B2 IrAl
functional: DFT-r2SCAN
formation energy: -1.04 eV/atom
experimental value: formation enthalpy -185.5 kJ/mol, or -0.9613 eV/atom (powder, direct synthesis calorimetry)

pyrophanite (manganese titanate)
functional: HSEsol
formation energy: -2.83 eV/atom
experimental value: formation enthalpy -1355.6 kJ/mol (298 K)

magnetite (Fe3O4) in Fd-3m
functional: rVV10
formation energy: -1.42 eV/atom
experimental value: formation enthalpy -1117 kJ/mol (cubic, 293 K)

Ba1 Fe2 Se3 in Pnma, #62
functional: r²SCAN+rVV10
formation energy: -1.09 eV/atom

C15 ZrMo2 in Fd-3m
functional: PET-MAD (a learned potential that was trained on r²SCAN), at its own relaxed structure and not DFT's
formation energy: -0.13 eV/atom
experimental value: formation enthalpy -17.4 kJ/mol (powder, high-temperature direct synthesis calorimetry)

wolframite InTaO4 in P2/c
functional: DFT-PBEsol
formation energy: -2.41 eV/atom

D8m pentamolybdenum trisilicide
functional: PET-OMat (a learned potential that was trained on PBE), at its own relaxed structure and not DFT's
formation energy: -0.40 eV/atom
experimental value: formation enthalpy -310.2 kJ/mol (298 K)

C40 NbSi2 in P6222
functional: r²SCAN+D4
formation energy: -0.57 eV/atom
experimental value: formation enthalpy -161 kJ/mol (give or take 0.017, at 298 K)

NbSbO4 in Pna21
functional: HSE06+D3
formation energy: -2.15 eV/atom

Cu1 Se2 Tl1 in I-42d, #122
functional: revTPSS
formation energy: -0.13 eV/atom
experimental value: formation enthalpy -98 kJ/mol (at 298 K, by electromotive force measurements)

B2 ScRh
functional: BLYP
formation energy: -1.10 eV/atom
experimental value: formation enthalpy -189 kJ/mol, or -0.979 eV/atom

Al1 Sc2 in P6_3/mmc, #194
functional: optB86b-vdW
formation energy: -0.37 eV/atom